Calculated properties

With SevenNet-l3i5 (machine-learned potential), we obtain for VCu2Ni (I-4m2) a mean atomic volume of 12 Å³/atom.

With r2SCAN, we obtain for Ru2W (I41/amd, #141) a mean atomic volume of 14 Å³/atom.

With r2SCAN, we obtain for Ti5Pt (P2/m) a mean atomic volume of 16 Å³/atom.

Calculations on Ga3Al2P4Sb (Imm2) with r2SCAN yield a mean atomic volume of 22 Å³/atom.

With MACE-MPA-0 (machine-learned potential), we obtain for RhCs4O4 (I4/m, #87) (remark: not the ground state) a mean atomic volume of 26 Å³/atom.

When ZnGeAs2 (I-42d) is measured, the volume is 22.40 Å³/atom (diffraction). With r2SCANh, we obtain for chalcopyrite ZnGeAs2 a mean atomic volume of 22 Å³/atom.

Calculations on Fe5Mn3Nb8 (Pm-3m, #221) with r2SCAN yield a mean atomic volume of 14 Å³/atom.

Calculations on Cd2Mg2S3Te (P3m1, #156) with r2SCAN+D3(BJ) yield a mean atomic volume of 26 Å³/atom.

Experimentally, LiC2HO2 (P-1) has a volume of 9.79 Å³/atom (120 K, diffraction). Calculations on LiC2HO2 (P-1) with optB88-vdW yield a mean atomic volume of 10 Å³/atom.

Calculations on Hf3S4SeTe (Cm, #8) with HSE06+D3 yield a mean atomic volume of 25 Å³/atom.

Calculations on SrAuP (I41md) with PBEsol yield a mean atomic volume of 22 Å³/atom.

With r2SCAN+D3(BJ), we obtain for KFrCl2 (R-3m, #166) a mean atomic volume of 37 Å³/atom.